trigonal BiPTe [P3m1] by PET-OMAD-S (machine-learned potential) (remark: doubtful: it includes the strain energy of another functional's geometry) -> E_f 0.06 eV/atom
hexagonal VReS2Te2 [P-6m2] by PBE+D3(BJ) -> calculated VBM–CBM gap 0.00 eV
monoclinic Ba2Fe3O5 [P2/m] by PBE+U -> E_f -2.07 eV/atom
trigonal Mg3S2Se [P3m1] by GGA-PBEsol -> calculated VBM–CBM gap 2.49 eV
MoSeTe [R3m], +4.5% shear strain between [1-100] and [0001] by GW (G0W0 from PBEsol) -> calculated smallest direct gap 1.714 eV
trigonal YGe2SbTe5 [P3m1] by DFT-LDA -> mh* (harmonic average over directions) 0.155 m_e
H4NF-I by revPBE+D3(BJ) -> atomic volume 10.2 A^3/atom [experiment: volume = 10.17 Å³/atom (diffraction)]
tetragonal AgCu [P4/mmm] by GGA-PBEsol (remark: without LO-TO splitting) -> top zone-centre optical mode 213 1/cm
cubic ordered GaP0.5Sb0.5 [F-43m] by GGA-PBE -> ΔE vs. R3m order 0.315 meV per atom
Ti5Nb2NiSi8 [Pm], +2% biaxial strain in the (001) plane by optB86b-vdW -> average DOS within approximately ±0.4 eV of the Fermi level 0.506 states/eV per atom
trigonal Pb2MgF6 [P-3m1], on the lattice of Ca2MgF6 by GGA-PBE -> average distance from each atom to its closest neighbor 2.195 Å, Pb-site bond length averaged over the 8 nearest neighbours 2.411 Å
SiGe [Imm2] by GGA-PBE -> atomic volume 22.1 A^3/atom
orthorhombic Bi2FeAlO6 [Pmm2] by DFT-LDA (remark: not the ground state) -> net magnetic moment μ 0.50 μB per atom
trigonal WMo2N3 [P-3m1], +2% biaxial strain in the (0001) plane by GGA-PBEsol -> strain perpendicular to the (0001) plane -1.148 %
monoclinic Y3AlO6 [Cm], at 4 GPa by HSE06@PBE -> calculated smallest direct gap 5.678 eV
tetragonal BaTiO3 [P4mm], +1.6% uniaxial strain along [001] by GGA-PBE -> atomic volume 13.6 A^3/atom [experiment: unstrained BaTiO3 (P4mm): volume = 12.81 Å³/atom (298 K, diffraction)]
orthorhombic Ca3ZnO4 [Imm2] by MACE-MPA-0 (machine-learned potential) -> atomic volume 15.7 A^3/atom
trigonal In6P5As [P3m1] by GGA-PBE -> calculated smallest direct gap 0.356 eV
orthorhombic Ba2GdInSe5 [Cmc21] by PBE+U -> atomic volume 31.0 A^3/atom [experiment: volume = 29.57 Å³/atom (153 K, diffraction)]
monoclinic TiTa2W3 [P2/m], +2.4% biaxial strain in the (100) plane by r²SCAN -> average DOS within approximately ±0.2 eV of the Fermi level 0.959 states/eV per atom, energy relative to the unstrained structure 21.37 meV per atom, mean in-plane normal stress in the tension-positive convention 8.386 GPa
ZnS [P6222] by PET-MAD-S 1.6+D3(BJ) (machine-learned potential) -> Hill shear modulus 43.37 GPa, Young's modulus (Voigt–Reuss–Hill average) 112.2 GPa, Poisson's ratio νH in the Hill approximation 0.294, longitudinal wave speed cL in a polycrystal 5.656 km s⁻¹, S-wave velocity of the polycrystalline material 3.057 km s⁻¹, θD^el 391.8 K [experiment: ZnS (F-43m): Poisson's ratio = 0.318 (isotropic average of measured elastic constants); ZnS (phase not stated): shear modulus = 31 GPa (polycrystal, 298 K), Debye temperature = 315 K (calorimetric, limit T to 0 K); ZnS (sphalerite, F-43m): transverse speed of sound = 2.56 km/s; ZnS (zinc blende, F-43m): Young's modulus = 74.5 GPa; ZnS (β, F-43m): longitudinal speed of sound = 5.51 km/s]
cubic PdCuNiSn [F-43m] by PET-OMat-S (machine-learned potential) -> E_f -0.14 eV/atom
gray As, at 2 GPa, started as R-3m by PBE+D3(BJ) -> atomic volume 20.2 A^3/atom [experiment: As (R-3m) at ambient pressure: volume = 21.30 Å³/atom (4 K, diffraction)]
W3MoO12 [I4mm], +2.4% biaxial strain in the (001) plane by HSE06@PBE -> calculated VBM–CBM gap 1.92 eV